Computed values

Q: What does PET-MAD-S 1.6 (machine-learned potential) give for AuSbS2 (P3m1)?
A: The lowest optical phonon at the zone centre (negative if imaginary) is -77.41 cm⁻¹.

Task: estimate the GGA-PBE result for Fe2WMoO8 (P2) (ε_biax = +0.8% in the (010) plane).
Answer: calculated band gap 0.0 eV

Task: estimate the GGA-PBEsol result for TiIn (P4/mmm).
Answer: density of states within about 0.2 eV of the Fermi level 0.819 states/eV per atom and mean Fermi velocity 3.621 10⁵ m/s

Q: What does r²SCAN give for LiTaS3 (R3c)?
A: The density is 4.926 g/cm³, the mean distance to the nearest neighbour is 2.365 Å, the lattice constant a is 6.280 Å, the lattice constant c is 16.82 Å and the mean distance from the Ta site to its 3 nearest neighbours is 2.327 Å.

Q: What does GGA-PBEsol give for RuCo5 (Amm2) (+3% biaxial strain in the (100) plane, other dimensions held)?
A: The mean distance to the nearest neighbour is 2.483 Å, the shortest distance from Co to its first shell of neighbours is 2.469 Å and the longest distance from Co to its first shell of neighbours is 2.653 Å.

Q: What does GGA-PBE give for TiVO4 (Cmmm) (-0.75% biaxial strain in the (100) plane)?
A: The magnetic moment is 0.2 μB per atom.

Task: estimate the GGA-PBE result for WMoO6 (Cmcm) (Cmcm atomic arrangement with 100% mixed pairs).
Answer: highest zone-centre vibration of the computed cell 1015 cm⁻¹

Q: What does AM05 give for KLaNBr (R3m) (ε_biax = -0.8% in the (11-20) plane)?
A: The volume is 25 Å³ per atom.

Task: estimate the GGA-PBEsol result for Sc2InAl2N5 (R-3m).
Answer: lattice constant a 3.077 Å, lattice constant c 37.74 Å, density 5.292 g/cm³, mean distance to the nearest neighbour 2.148 Å, shortest distance from In to its first shell of neighbours 2.290 Å and longest distance from In to its first shell of neighbours 2.290 Å

Q: What does DFT-LDA give for 1T-HfS2 (P-3m1) (ε_biax = -2% in the (0001) plane)?
A: The energy relative to the unstrained cell is 10.22 meV/atom and the mean in-plane stress, positive in tension is -3.857 GPa.

Task: estimate the GGA-PBEsol result for TiAl2 (Cmmm) (-0.75% biaxial strain in the (001) plane).
Answer: longest distance from Ti to its first shell of neighbours 2.956 Å and strain normal to the (001) plane 0.523 %

As measured, unstrained V3Ge (Pm-3n) has a volume of 13.48 Å³/atom (diffraction).
Q: What does DFT-LDA give for Cr3Si-type V3Ge (ε_biax = -1.5% in the (001) plane)?
A: The volume is 13 Å³ per atom.

Task: estimate the WC result for RuNi (P4/mmm) (+3% strain along the [100] axis, no transverse cell relaxation).
Answer: density of states within about 0.2 eV of the Fermi level 1.397 states/eV per atom and mean Fermi velocity 3.678 10⁵ m/s

Task: estimate the PBEsol+D3 result for CuPt-type Ga2AsSb ([0001] axis strained uniaxially by -0.5%).
Answer: density of states within about 0.2 eV of the Fermi level 0.024 states/eV per atom

Q: What does optB88-vdW give for Sn4ZrSe10 (P-3m1) (using the Sn4GeSe10 cell parameters) (remark: doubtful: the gap is so narrow that the bands may be inverted)?
A: The electron effective mass is 0.40 electron masses.

Q: What does GGA-PBEsol give for Fe3N4 (Fd-3m)?
A: The magnetic moment is 0.4 μB per atom.

Q: What does PET-OMat-S (machine-learned potential) give for RhAl3 (P-6m2)?
A: The lowest optical phonon at the zone centre (negative if imaginary) is 84.55 cm⁻¹.

Task: estimate the vdW-DF2 result for TiNb5N6 (P-6m2).
Answer: volume 11 Å³ per atom

Task: estimate the GGA-PBEsol result for GeBi2S2Te2 (I-4m2) (at 6 GPa).
Answer: change in volume -9.223 %

Task: estimate the DFT-LDA result for TaWRh3Cu (R3m).
Answer: density of states within about 0.2 eV of the Fermi level 1.057 states/eV per atom

Task: estimate the DFT-LDA result for CdSnO2 (P4mm).
Answer: calculated smallest direct gap 1.050 eV

Task: estimate the PBE0@PBE result for In2GaAlSe6 (Cm).
Answer: calculated band gap 2.5 eV

Q: What does GGA-PBE give for Ti2VWSi8 (C222)?
A: The volume is 14 Å³ per atom.

Task: estimate the GGA-PBE result for Sn4SSe7 (C2).
Answer: formation energy -0.3 eV per atom